First-principles data

compound; symmetry; case; theory; remark; result; experimental value
MnHg2S3; I-4m2; -; PBEsol; -; "a-axis lattice constant 4.030 Å; lattice parameter c 17.19 Å; density ρ 6.569 g/cc; nearest-neighbor distance averaged over all atoms 2.442 Å"; -
ordered W0.5Mo0.5Se2; No. 187; -1.5% uniaxial deformation along [0001]; PBE0@PBE; -; calculated minimum direct band gap 2.618 eV; unstrained W0.5Mo0.5Se2 (alloy, P63/mmc): smallest direct gap 1.56 eV (optical absorption at room temperature)
hexagonal delafossite copper scandium oxide; -; -; PBE; -; volume per atom 13.1 A^3/atom; volume 12.78 Å³/atom (200 K, diffraction)
LaY; No. 187; +2.4% biaxial strain parallel to (0001); PBEsol; doubtful; E_strained − E_unstrained 7.461 meV/atom; -
body-centered cubic platinum; -; -; revPBE; -; volume per atom 16.0 A^3/atom; Pt (Fm-3m): volume 15.08 Å³/atom (diffraction)
Ge2SSe3; C2; -; PBE; without LO-TO splitting; highest-frequency Γ mode without LO–TO splitting 347 cm-1; -
WMoTe4; Pmmn; +1.5% uniaxial strain along [001]; PBE; -; directionally averaged hole effective mass (harmonic mean) 1.354 m_e; -
ScLuO3; No. 11; -; LDA; -; directionally averaged hole effective mass (harmonic mean) 0.952 m_e; -
CoAgSn2; No. 164; -; MACE-MPA-0 (machine-learned potential); -; frequency of the lowest Γ-point optical mode (negative values denote imaginary frequencies) 95.46 cm-1; -
Ru4GeSi3; R3; -2% biaxial strain in the (0001) plane; HSE06@PBE; doubtful: the step to a band edge, which was taken from another method's bands, may not hold here; calculated minimum direct band gap 0.248 eV; -
Ca3PbS; No. 221; external pressure of 1 GPa; PET-OMAD-S (machine-learned potential); -; "arithmetic mean of the Voigt and Reuss shear moduli 29.20 GPa; isotropic Young's modulus in the Voigt–Reuss–Hill (VRH) scheme 70.39 GPa; single-crystal elastic constant C11 107.1 GPa; single-crystal elastic constant C12 6.21 GPa; single-crystal elastic constant C44 19.91 GPa; Poisson's ratio (Voigt–Reuss–Hill average) 0.205"; -
ZnBi2SiO6; No. 146; -; PBEsol; -; CBM effective mass 0.58 m_e; -
Cu3Au-type PtNi3; -; lattice parameters set to MnNi3 values; PBE; -; magnetization M 0.55 μB per atom; unstrained PtNi3 (Cu3Au type, Pm-3m): saturation moment per atom 0.415 μB (0 K, ordered state)
CdCl2-type NiCl2; R-3m; +1% biaxial strain in the (0001) plane; LDA; -; frequency of the lowest Γ-point optical mode (negative values denote imaginary frequencies) 185.1 cm-1; -
hexagonal close-packed metallic lithium; -; +2% uniaxial deformation along [11-20]; PBE; -; volume per atom 20.2 A^3/atom; unstrained Li (P63/mmc): volume 21.34 Å³/atom (78 K, diffraction)
MgMn2Se4; No. 227; spin-polarized, FM; WC; -; maximum local spin moment 2.155 μB; -
CaCdZn6S8; No. 111; -; PBE; -; "frequency of the lowest Γ-point optical mode (negative values denote imaginary frequencies) 62.20 cm-1; mean clamped-ion dielectric constant 5.698; static refractive index n(0) averaged over directions 2.387"; -
ZrRuSi2; No. 26; -; PET-MAD-S 1.6 (machine-learned potential); -; enthalpy of formation -0.57 eV/atom; -
EuZnAlP2; No. 8; -; PBE; -; volume per atom 19.8 A^3/atom; -
LiZn3B; No. 191; -; PBE; -; enthalpy of formation 0.23 eV/atom; -
4H-stannic sulfide; No. 186; -; PBE+D3(BJ); -; total (electronic + ionic) dielectric constant 15.5; SnS2 (P-3m1): static permittivity 17.8 (in the basal plane, infrared reflectivity)
WMoCo2Al4; No. 25; +1% biaxial strain parallel to (001); vdW-DF-cx; not the ground state; "density of states N(E) averaged over approximately EF ± 0.2 eV 0.868 states/eV per atom; electron spin polarization in an energy window around EF 4.47 %; maximum local spin moment 0.680 μB"; -
zinc-blende Si0.5Ge0.5; -; -; r2SCAN; -; calculated minimum direct band gap 2.080 eV; -
kappa-Fe3AlC; -; -0.75% biaxial strain parallel to (110); AM05; -; "density of states N(E) averaged over approximately EF ± 0.2 eV 1.132 states/eV per atom; electron spin polarization in an energy window around EF -43.59 %; maximum local spin moment 0.500 μB; E_strained − E_unstrained 0.572 meV/atom; mean in-plane stress σ∥ (positive = tensile) -2.106 GPa"; -